According to DFT (LDA), InBAl2Sb4 (space group Pm, no. 6) has a mass density of 5.174 g/cm³, an average nearest-neighbour interatomic distance of 2.484 Å, an a-axis lattice constant of 6.041 Å, a length of lattice vector b of 4.189 Å, a cell parameter along the c axis of 8.454 Å and a conventional unit-cell parameter β of 90.09 deg.

According to SevenNet-0 (machine-learned potential), V3AlO6 (space group R3, no. 146) (ε_[0001] = -1.2%, uniaxial) has an energy difference ΔE with respect to the unstrained lattice of 0.742 meV atom⁻¹ and a uniaxial stress σ (positive in tension) of -1.897 GPa.

As measured, unstrained ZnS (zincblende, F-43m) has a band gap of 3.68 eV (300 K). According to PBEsol0, zinc-blende ZnS (space group F-43m) (+1.6% biaxial strain in the (001) plane) has a theoretical smallest valence-to-conduction band gap at the same k-point of 3.618 eV.

At the PBE+D3(BJ) level, SbVAs2F2 (space group P-6m2, no. 187) (-4.5% biaxial strain parallel to (0001)) shows a theoretical electronic band gap of 0.0 eV.

At the DFT-r2SCAN level, Nb4TaC5 (space group P-6m2, no. 187) (lattice parameters set to TaNb4N5 values) shows a near-Fermi-level density of states (DOS, window half-width ≈ 0.2 eV) of 0.696 states/eV per atom.

According to DFT-PBE, NbBiPb2O6 (space group Amm2, no. 38) (-2% biaxial strain parallel to (010)) (remark: doubtful) has an electron effective mass of 0.57 m_e.

At the DFT-r2SCAN level, ZnCd2MgTe4 (space group Pm, no. 6) shows a m_h* (harmonic average over directions) of 0.278 m_e.

At the PBE+D3(BJ) level, AlAgNF (space group P3m1, no. 156) shows a V/N of 16 A^3/atom.

According to DFT-PBE, Zr4TiN5 (space group C2/m) (-1.5% biaxial strain in the (001) plane) has a near-Fermi-level density of states (DOS, window half-width ≈ 0.2 eV) of 0.369 states/eV per atom, an energy difference ΔE with respect to the unstrained lattice of 8.727 meV atom⁻¹ and a ⟨σ_∥⟩ (tension positive) of -8.161 GPa.

At the DFT-PBE level, AlNiCoMn (space group P4mm, no. 99) shows a theoretical electronic band gap of 0.0 eV.

At the DFT-PBE level, Hf4Zr2NbN7 (space group C2/m) shows a shortest Zr nearest-neighbour distance of 2.264 Å and a largest Zr–ligand distance in the first coordination shell of 2.358 Å.

At the PW91 level, β-FeB (space group Pnma) (no spin) shows a near-Fermi-level density of states (DOS, window half-width ≈ 0.2 eV) of 1.252 states/eV per atom.

According to DFT-PBEsol, ScLa (space group P4/mmm, no. 123) (-2% biaxial strain parallel to (001)) has a V/N of 28 A^3/atom.

According to DFT-r2SCAN, In2GaAlSe6 (space group P-6m2) has a lowest zone-center optical phonon frequency (negative if imaginary) of -115.8 cm⁻¹.

According to GFN1-xTB (tight binding), Si2GeSn (space group P3m1, no. 156) (ε_[1-100] = -0.75%, uniaxial) (remark: without LO-TO splitting) has a highest optical phonon frequency at Γ of 440 cm⁻¹.

In experiments on Sn6Mn6Hf (P6/mmm), a = 5.449, c = 8.977 Å (300 K, neutron powder diffraction). At the DFT-PBE level, Sn6Mn6Hf (space group P6/mmm, no. 191) (spin-restricted) shows an a-axis lattice constant of 5.299 Å, a cell parameter along the c axis of 8.853 Å, a mass density of 9.414 g/cm³ and an average nearest-neighbour interatomic distance of 2.702 Å.

At the PET-OMat-S (machine-learned potential) level, InCu3NiCo3 (space group P-6m2, no. 187) shows a bulk modulus K of 146 GPa.

At the PET-OMat-S (machine-learned potential) level, Sn6Ni2Co (space group I4/mmm, no. 139) shows an E_f of -0.1 eV per atom.

According to vdW-DF-C09, Sn3GeO8 (space group Immm, no. 71) (+1% biaxial strain parallel to (100)) has an electron effective mass of 0.16 m_e.

At the DFT-PBE level, AlGa5As6 (space group P3m1, no. 156) (ε_[1-100] = +0.8%, uniaxial) shows an avg. transverse strain ε_T of -0.180 %.

At the DFT-PBE level, AlGd3B (space group Pm-3m, no. 221) shows a near-Fermi-level density of states (DOS, window half-width ≈ 0.2 eV) of 1.107 states/eV per atom, a spin polarization around the Fermi energy of -61.37 % and a maximum spin magnetic moment on a single atom of 6.847 μ_B.

At the rev-vdW-DF2 level, 1T-TiSSe shows a bulk modulus K of 38 GPa.

According to RPBE, PdCaBr6 (space group R-3, no. 148) has a G_Hill of 8.02 GPa, a VRH Young's modulus of 21.30 GPa, a C11 of 28.57 GPa, a C12 of 10.95 GPa and a C13 of 19.38 GPa.

Experiment gives unstrained CsCdBr3 (P63mc) a volume of 34.87 Å³/atom (293 K, diffraction). According to DFT-PBEsol, CsCdBr3 (cesium cadmium tribromide) (space group P63/mmc, no. 194) (ε_[0001] = +0.5%, uniaxial) has a V/N of 34 A^3/atom.

According to vdW-DF, Zr2PbBaO6 (space group Pmm2, no. 25) (+1.5% biaxial strain parallel to (001)) has an energy difference ΔE with respect to the unstrained lattice of 5.600 meV atom⁻¹ and a ⟨σ_∥⟩ (tension positive) of 3.636 GPa.

According to GW (G0W0 from PBE), YAlO3 (space group P3m1, no. 156) (under 4 GPa) has a theoretical smallest valence-to-conduction band gap at the same k-point of 4.853 eV.

According to PBE+U, MoNbO4 (space group Cmmm, no. 65) has a near-Fermi-level density of states (DOS, window half-width ≈ 0.2 eV) of 0.564 states/eV per atom.

At the r2SCAN+D3(BJ)-ATM level, In3GaPSb2As (space group Pm, no. 6) shows a V/N of 29 A^3/atom.

Experimentally, SnIn3 (I4/mmm) has a band gap of 0 eV (a metal, no gap). At the DFT (LDA) level, SnIn3 (space group Pmmn, no. 59) shows a theoretical electronic band gap of 0.0 eV.

At the DFT (LDA) level, NiPtAu2 (space group P-6m2) shows a near-Fermi-level density of states (DOS, window half-width ≈ 0.2 eV) of 0.991 states/eV per atom, an average electron speed at the Fermi level of 3.388 10⁵ m/s, a spin polarization around the Fermi energy of -41.57 % and a maximum spin magnetic moment on a single atom of 0.289 μ_B.

At the PET-OMAD-S (machine-learned potential) level, ScBa2SbS6 (space group Fm-3m, no. 225) shows a V/N of 24 A^3/atom.

At the DFT-PBEsol level, ZrSiC2 (space group R3m, no. 160) (lattice parameters set to TiSiC2 values) shows a theoretical electronic band gap of 0.9 eV.